We ran HSE06 hybrid DFT on Mg substituting for Ge (site 1 of 2) in Ge (space group P43212) (1 in 48) (remark: doubtful: it includes the strain energy of another functional's geometry) and found that its energy of substitution is 1.55 eV. When a Pt-for-Ir substitution in orthorhombic IrCo₅Al₂ intermetallic (space group Amm2) (site fraction 1/4) is calculated with GGA-PBEsol, the energy of substitution is -0.41 eV. We ran GGA-PBEsol on a Ge-for-Si substitution in hexagonal cobalt silicide Co₃Si (space group P6₃/mmc) (site fraction 1/6) and found that its density of states N(E) averaged over approximately EF ± 0.4 eV is 1.373 states/eV per atom. When a neutral Co interstitial in Y4Co4Ga (space group C2/m) (27-atom cell) is calculated with GGA-PBEsol, the density of states N(E) averaged over approximately EF ± 0.4 eV is 1.055 states/eV per atom. When zinc-blende MgSe (space group F-43m) is calculated with PET-OMat-S (machine-learned potential), the bulk modulus is 45 GPa. As measured, MgSe (Fm-3m) has a bulk modulus of 62.8 GPa (powder, energy-dispersive X-ray diffraction under pressure). We ran optPBE-vdW on tetragonal Cd₅OS₄ (space group I-4m2) and found that its calculated electronic band gap is 0.70 eV. We ran WC on the (10-10) surface of rhombohedral lithium osmium fluoride LiOsF₆ (space group R-3) (4.6 Å slab) and found that its net spin moment is 0.38 μB per atom. We ran HSE06 hybrid DFT on hexagonal barium disilicide (BaSi₂) (space group P6/mmm) and found that its density of states N(E) averaged over approximately EF ± 0.4 eV is 0.463 states/eV per atom. When the (010) surface of monoclinic GaAlSSe₂ (space group Cc) (5.7 Å slab) is calculated with HSE06 hybrid DFT, the calculated electronic band gap is 2.68 eV. We ran GGA-PBEsol on a Sb-for-Se substitution in tetragonal ordered HgSe₀.₅Te₀.₅ (space group P-4m2) (site fraction 1/8) and found that its energy of substitution is 0.97 eV. When a sheet of InGeTe3 (space group P-31m) (2 layers) is calculated with HSE12, the calculated electronic band gap is 1.57 eV. We ran RS-DDH on a neutral O vacancy defect in cubic K₂LaO₆I (space group Fm-3m) (40-atom supercell) and found that its calculated max. energy gap near EF is 4.106 eV and its calculated ε(lowest unoccupied) − ε(highest occupied) is 4.106 eV. We ran GGA-PBEsol on the (010) surface of orthorhombic Y₂Ni₂Sn intermetallic (space group Immm) (5.6 Å slab) and found that its density of states N(E) averaged over approximately EF ± 0.2 eV is 0.753 states/eV per atom. We ran HSE06 hybrid DFT on the (110) surface of cubic lead diselenide (PbSe₂) (space group Pa-3) (10.1 Å slab) and found that its electron affinity χ is 3.13 eV. We ran N12-SX on the (010) surface of K2CaSn2S4 (space group C2/m) (8.1 Å film) and found that its calculated minimum vertical band gap is 2.023 eV. When the (010) surface of orthorhombic palladium telluride Pd₄Te (space group Fdd2) (13.2 Å slab) is calculated with GGA-PBEsol, the average nearest-neighbor distance is 2.580 angstrom, the slab thickness between the outermost nuclei is 12.03 angstrom and the minimum interatomic distance is 2.556 angstrom.